DFT results

| Crystal | Symmetry | System | Theory | Remark | Result | expt. |
|---|---|---|---|---|---|---|
| FeCoB | Fmmm, No. 69 | (010) surface plane | r2SCAN meta-GGA | - | surface energy 2.82 J/m² | - |
| BaCaSn$_2$O$_6$ | P4/mmm, No. 123 | - | r2SCAN meta-GGA | - | density 6.27 g/cm³; energy above competing phases 88 meV/atom; cohesive energy 5.13 eV/atom | - |
| beryllium tungstate | P2/c, No. 13 | - | HSE06 hybrid DFT | - | calculated least direct gap 4.89 eV; calculated band gap with spin-orbit coupling 4.74 eV | - |
| BaSiTeO$_6$ | P312, No. 149 | - | HSE06 hybrid DFT | - | calculated band gap 5.29 eV | - |
| VCo$_2$Ni | R$\bar{3}$m, No. 166 | - | r2SCAN meta-GGA | - | volume 10.9 Å³ per atom | - |
| As$_2$TeSe$_2$ | P2$_1$/c, No. 14 | - | r2SCAN+rVV10 | - | shear modulus 14 GPa; Young's modulus 34 GPa | - |
| MgScCrS$_4$ | Imma, No. 74 | - | r2SCAN meta-GGA | - | volume 20.2 Å³ per atom | - |
| Zr$_3$Si$_2$ | P4/mbm, No. 127 | - | r2SCAN meta-GGA | - | bulk modulus 137 GPa | - |
| In2Te | P4/nmm | - | the RPA on the volume (on r2SCAN's orbitals) | - | volume by the RPA 29.71 Å³ per atom | - |
| dimorphite (tetraarsenic trisulfide) | - | - | HSE06 hybrid DFT | - | calculated band gap 2.79 eV | - |
| K$_2$Cu(C$_2$O$_4$)$_2$·4H$_2$O | P2$_1$/c, No. 14 | - | HSE06 hybrid DFT | - | calculated least direct gap 4.57 eV | - |
| monoclinic thorium dicarbide | - | - | r2SCAN meta-GGA | - | shear modulus 52 GPa; Young's modulus 136 GPa | - |
| SrCrF4 | I4/mcm | - | r2SCAN+U | the magnetic order is undecided | magnetic moment 0.67 μB per atom | - |
| CaSn(BO3)2 | R-3 | - | the RPA on formation and cohesion (on r2SCAN's orbitals) | - | cohesive energy by the RPA 5.76 eV per atom | - |
| Ti4CrGe3 | P-31m | - | r2SCAN meta-GGA | - | formation energy -0.62 eV per atom | - |
| Ca$_3$Pt$_4$Ge$_4$ | Immm, No. 71 | - | r2SCAN meta-GGA | - | volume 18.8 Å³ per atom | - |
| KAl2(PO4)2F·4H2O | Pba2 | - | r2SCAN+rVV10 | - | formation energy -2.11 eV per atom | - |
| Li4BeF6 | Cc | - | the RPA on the volume (on r2SCAN's orbitals) | - | volume by the RPA 10.03 Å³ per atom | - |
| Fe$_3$Si$_2$O$_8$ | P2$_1$/c, No. 14 | - | r2SCAN+U | - | formation energy -2.28 eV per atom | - |
| Mg$_2$ZnAs$_2$ | P3m1, No. 156 | - | G0W0 from HSE06 | - | least direct gap by G0W0 from HSE06 1.79 eV; excess of the least direct gap over the band gap by G0W0 from HSE06 0.27 eV | - |
| NaCuO | I4/mmm, No. 139 | - | r2SCAN meta-GGA | - | magnetic moment 0.00 μB per atom | - |
| Ag2HgGeSe3S | P1 | - | r2SCAN+rVV10 | - | volume 24.6 Å³ per atom | - |
| ThNi$_2$H$_6$ | P6/mmm, No. 191 | (11$\bar{2}$2) surface plane, spin polarization neglected | r2SCAN meta-GGA | - | surface energy 0.97 J/m² | - |
| ZnNi$_9$O$_{10}$ | P$\bar{1}$, No. 2 | - | HSE06 hybrid DFT | - | calculated band gap 4.13 eV | - |
| 1T-zirconium disulphide | - | - | HSE06 hybrid DFT | - | calculated band gap 1.88 eV | band gap 1.7 eV (1T) |
| B2 zirconium cobalt | - | spin polarization neglected | r2SCAN meta-GGA | - | volume 15.8 Å³ per atom | ZrCo (Pm-3m): volume 16.29 Å³/atom (diffraction) |
| Na$_2$CuO$_2$ | Cmc2$_1$, No. 36 | - | r2SCAN meta-GGA | - | calculated band gap 1.45 eV | - |
| Ba$_3$As$_2$O$_6$ | P$\bar{1}$, No. 2 | - | r2SCAN meta-GGA | - | magnetic moment 0.00 μB per atom | - |
| Mg$_3$Se$_2$S | Cc, No. 9 | - | r2SCAN meta-GGA | - | bulk modulus 53 GPa | - |
| RbAgHfTe$_3$ | P2$_1$/m, No. 11 | - | r2SCAN+rVV10 | - | magnetic moment 0.00 μB per atom | - |
| TiGeSi | Fdd2 | - | r2SCAN meta-GGA | - | shear modulus 106.4 GPa; Young's modulus 253 GPa | - |
| fcc quicksilver | - | (100) surface plane | r2SCAN meta-GGA | - | surface energy 0.18 J/m² | - |